DFT results

tetragonal Ta₂Co (I4/mcm) by BEEF-vdW -> lowest optical phonon frequency at Γ (imaginary shown as negative) 96.08 cm^-1
tetragonal NbRhIr₂ (P4/mmm) by LDA -> θ_D from the mean sound velocity 479.4 K
ZnCdSn3O8 (Cm), +0.5% uniaxial strain along [010] by r2SCAN+D3(BJ)-ATM -> direction-averaged optical dielectric constant 3.959, orientationally averaged refractive index in the long-wavelength limit 1.990
cubic Ti₃Rh (Fm-3m) by HSE06 (remark: not the ground state) -> spin polarization near the Fermi level -43.60 %, G_VRH 76.80 GPa, VRH Young's modulus 197.9 GPa, C11 288.4 GPa, C12 90.01 GPa, C44 64.67 GPa
tetragonal BaCuSnGe₂ (I4mm) by AM05 -> density of states within about 0.2 eV of the Fermi energy 0.272 states/eV per atom
trigonal Cs₂YScS₄ (P-3m1) by PBEsol -> atomic volume 26.3 Å3/atom
monoclinic Ti₂MoGe₂ (C2/m) by PET-MAD-S 1.6 (machine-learned potential) -> lowest optical phonon frequency at Γ (imaginary shown as negative) 76.46 cm^-1
cubic Hf₃N₄, under uniaxial strain of +3% in the [110] direction by HSE06 -> calculated E_g 1.93 eV [measured: unstrained Hf3N4 (I-43d): band gap 1.8 eV (at an unstated temperature, by x-ray absorption and emission)]
tetragonal MoAgNi₂ (I4/mmm) by PET-OMat-S (machine-learned potential) (remark: without LO-TO splitting) -> maximum zone-center phonon frequency (no LO-TO splitting) 220 cm^-1
orthorhombic MoRu₃ (Pmm2) by HSE06 -> density of states within about 0.2 eV of the Fermi energy 0.715 states/eV per atom, mean carrier speed at the Fermi energy 5.524 10⁵ m/s
β-ZnMoO₄, under uniaxial strain of -1.5% in the [001] direction by r2SCAN -> lowest optical phonon frequency at Γ (imaginary shown as negative) 91.28 cm^-1
Ba3Lu2O7 (I4/mmm) by HSE06 -> lowest optical phonon frequency at Γ (imaginary shown as negative) 33.18 cm^-1
Mg2HfZr7Zn2 (I4mm), +3% uniaxial strain along [001] by PBEsol (remark: without LO-TO splitting) -> maximum zone-center phonon frequency (no LO-TO splitting) 237 cm^-1
monoclinic Ta₃Mo₂WB₆ (C2) by PBEsol -> bulk modulus K 320 GPa
Ba2CaTa2O8 (R-3m) by WC -> conduction-band effective mass 0.43 m_e
trigonal Sn₃TeSe₅ (P3m1) by r2SCAN+D3(BJ) -> atomic volume 27.3 Å3/atom
CsKIn2O2 (Cm) by LDA -> lowest optical phonon frequency at Γ (imaginary shown as negative) 59.46 cm^-1
cubic Ti₇Ge (Pm-3) by r2SCAN -> bulk modulus K 117 GPa
tetragonal PdMn₈ (I4/mmm), at the lattice parameters of PdNi₈ by PBEsol -> calculated E_g 0.00 eV
TiAl2 (P63/mmc) by PBEsol+DMFT -> maximum long-time d-shell magnetic moment in the paramagnetic phase 0.133 μB, max. d-shell μ_inst 1.654 μB, quasiparticle mass enhancement 1/Z 1.194
cubic Nb₂MoRh (Fm-3m) by MVS -> density of states within about 0.2 eV of the Fermi energy 1.060 states/eV per atom, mean carrier speed at the Fermi energy 3.535 10⁵ m/s
CdI2-type SiS2 (P-3m1) by N12 -> calculated E_g 1.59 eV
trigonal TiSnS₂Te₂ (P3m1) by r2SCAN -> density of states within about 0.2 eV of the Fermi energy 0.227 states/eV per atom
monoclinic Sn₅PbAs₆ (Cm) by r2SCAN+rVV10 -> atomic volume 28.1 Å3/atom
hexagonal SrAuSi (P6₃/mmc) by r2SCAN -> lowest optical phonon frequency at Γ (imaginary shown as negative) 53.26 cm^-1
tetragonal ordered Mg₀.₂Zn₀.₈Se (I-4m2) by HISS -> calculated E_g 3.03 eV
Ag2Al2Se3Te (C2) by DD-r2SCANH -> calculated E_g 2.55 eV
tetragonal Sc₂IrAg (P4/mmm) by OFR2 -> calculated E_g 0.00 eV
Ca6Ge2O (Fm-3m) by SevenNet-l3i5 (machine-learned potential) (remark: without LO-TO splitting) -> maximum zone-center phonon frequency (no LO-TO splitting) 303 cm^-1
Mg2ZnCdO4 (I-4) by PBEsol -> static dielectric constant κ 8.0
cubic Fe₂NiPb (F-43m) by vdW-DF -> calculated E_g 0.00 eV
tetragonal ordered MnRu₂Al₁.₅In₁.₅ (I4/mmm), at the lattice parameters of Mn₂Fe₄Al₃In₃ by LDA -> magnetization M 0.50 μB per atom